Simulation summary

With MS2, we obtain for Cu2O (space group Pn-3m) (at 9 GPa) a calculated electronic band gap of 0.85 eV. Measurements on Cu2O (Pn-3m) at ambient pressure find a band gap of 2.1 eV (direct). Calculations on spinel CdIn2O4 with DFT-PBE yield an electron band mass of 0.16 m₀. With GFN1-xTB (tight binding), we obtain for Chevrel-phase NaMo6Se8 (-2.4% biaxial strain in the (0001) plane) an average volume per atom of 19.5 Å^3/atom. When unstrained NaMo6Se8 (R-3) is measured, the volume is 20.66 Å³/atom (300 K, diffraction). With DFT-PBE, we obtain for Ga4NP3 (space group P-4m2) an a of 3.741 Å, a unit-cell parameter c of 10.45 Å, a density ρ of 4.381 g/cm^3, an average nearest-neighbour interatomic distance of 2.257 Å, a minimum distance from P to its nearest neighbors of 2.342 Å and a d_max from P to its first coordination shell of 2.349 Å.